Calculated properties

Crystal	Space group	expt.	Method	Remark	Result
monoclinic Cu2In2SeS3	C2	CuInSe0.5S1.5 (alloy, I-42d): band gap 1.33 eV (film, 295 K, optical transmission)	HSE06	-	calculated minimum direct energy gap 1.18 eV; calculated density 4.94 g cm⁻³; decomposition energy (negative if stable) 4 meV per atom
rhombohedral BiCd2AlO6	R3	-	HSE06	-	calculated minimum direct energy gap 2.24 eV
tetragonal MgHgS2	P-4m2	-	HSE06	-	calculated minimum direct energy gap 2.08 eV; calculated Eg (with SOC) 2.07 eV
Cd(OCN)2	P-3m1	-	HSE06	-	calculated minimum direct energy gap 5.20 eV
orthorhombic NaAlP2S6	Fdd2	-	HSE06	-	calculated minimum direct energy gap 3.78 eV
hexagonal Ca3GaN3	P6_3/m	-	HSE06	-	calculated minimum direct energy gap 2.17 eV
monoclinic Ca2P2S6	P2_1/c	-	HSE06	-	calculated minimum direct energy gap 4.26 eV
tetragonal Tl2HgSnSe4	I-42m	band gap 1.26 eV	HSE06	-	calculated minimum direct energy gap 1.26 eV; calculated Eg (with SOC) 1.05 eV
monoclinic TbBiCl6	C2	-	HSE06	4f levels left out	calculated minimum direct energy gap 5.11 eV
BaRu2O6	P-31m	-	HSE06	-	calculated minimum direct energy gap 2.29 eV; calculated density 5.42 g cm⁻³; decomposition energy (negative if stable) -47 meV per atom
TlVCl3	P63/mmc	-	HSE06	-	calculated minimum direct energy gap 3.55 eV; calculated Eg (with SOC) 3.07 eV
orthorhombic gallium orthoarsenate	C222_1	GaAsO4 (hexagonal, P3121): density 4.2 g/cm³	HSE06	-	calculated minimum direct energy gap 5.50 eV; calculated Eg (with SOC) 5.50 eV; calculated density 3.64 g cm⁻³; decomposition energy (negative if stable) -83 meV per atom
monoclinic Sr16YSc15O40	Cm	-	HSE06	-	calculated minimum direct energy gap 5.44 eV; calculated Eg (with SOC) 5.34 eV
LiTaO2	P63/mmc	-	HSE06	-	calculated minimum direct energy gap 2.72 eV; calculated density 9.66 g cm⁻³; decomposition energy (negative if stable) -30 meV per atom
monoclinic rubidium lithium molybdate	Cc	-	HSE06	-	calculated minimum direct energy gap 6.17 eV; calculated Eg (with SOC) 6.15 eV
MgIn2GeN4	I-42m	-	HSE06	-	calculated minimum direct energy gap 1.95 eV; calculated Eg (with SOC) 1.94 eV
monoclinic KSbO2	C2/c	-	r2SCAN+rVV10	-	calculated minimum direct energy gap 2.17 eV
ZnIn2SnP4	I-4	-	HSE06	-	calculated minimum direct energy gap 1.46 eV; calculated Eg (with SOC) 1.43 eV; calculated density 4.61 g cm⁻³; decomposition energy (negative if stable) 4 meV per atom
Sc2ZrO5	Pnma	-	HSE06	-	calculated minimum direct energy gap 4.59 eV; calculated Eg (with SOC) 4.59 eV
perovskite yttrium scandate	-	density 4.931 g/cm³ (perovskite, from unit-cell volume); YScO3 (amorphous): band gap 6.0 eV (film)	HSE06	-	calculated minimum direct energy gap 6.37 eV; calculated Eg (with SOC) 6.37 eV; calculated density 4.95 g cm⁻³; decomposition energy (negative if stable) 30 meV per atom
TlAgV2O6	C2/c	-	HSE06	-	calculated minimum direct energy gap 3.98 eV; calculated density 5.19 g cm⁻³; decomposition energy (negative if stable) -15 meV per atom
trigonal barium metatantalate	P-31m	BaTa2O6 (orthorhombic): band gap 4.1 eV; BaTa2O6 (tetragonal, P4/mbm): band gap 3.8 eV	HSE06	-	calculated minimum direct energy gap 6.13 eV; calculated Eg (with SOC) 5.92 eV
monoclinic TeOF2	P2_1	-	HSE06	-	calculated minimum direct energy gap 5.69 eV
tetragonal Ba5Hf4S13	I4/mmm	-	HSE06	-	calculated minimum direct energy gap 1.77 eV
tetragonal Rb2CdGeTe4	I-42m	-	HSE06	-	calculated minimum direct energy gap 1.64 eV; calculated Eg (with SOC) 1.15 eV
cadmium germanium phosphide chalcopyrite	-	band gap 1.8 eV, band gap 1.8 eV (0 K)	HSE06	-	calculated minimum direct energy gap 1.75 eV; calculated Eg (with SOC) 1.74 eV
tetragonal Mg2HgZnSe4	I-42m	-	HSE06	-	calculated minimum direct energy gap 2.09 eV; calculated Eg (with SOC) 1.96 eV; calculated density 5.00 g cm⁻³; decomposition energy (negative if stable) 11 meV per atom
orthorhombic calcium scandate	Cmcm	-	HSE06	-	calculated minimum direct energy gap 4.69 eV
triclinic MgCdZnMnTi4O12	P1	-	r2SCAN+U	-	calculated minimum direct energy gap 2.66 eV; calculated Eg (with SOC) 2.63 eV
rock salt lead(II) telluride	Fm-3m	smallest direct gap 0.32 eV (rocksalt, 300 K), band gap 0.29 eV (cubic, 300 K), density 8.2459 g/cm³ (cubic)	HSE06+D3	-	calculated minimum direct energy gap 1.02 eV; calculated Eg (with SOC) 0.00 eV; calculated density 8.52 g cm⁻³; decomposition energy (negative if stable) -241 meV per atom
triclinic Zr8Mo4SbO20(PO4)7	P1	-	HSE06	-	calculated minimum direct energy gap 4.83 eV; calculated Eg (with SOC) 4.81 eV; calculated density 3.36 g cm⁻³; decomposition energy (negative if stable) 13 meV per atom
monoclinic KGdPdO3	C2/m	-	HSE06	-	calculated minimum direct energy gap 2.70 eV; calculated Eg (with SOC) 2.40 eV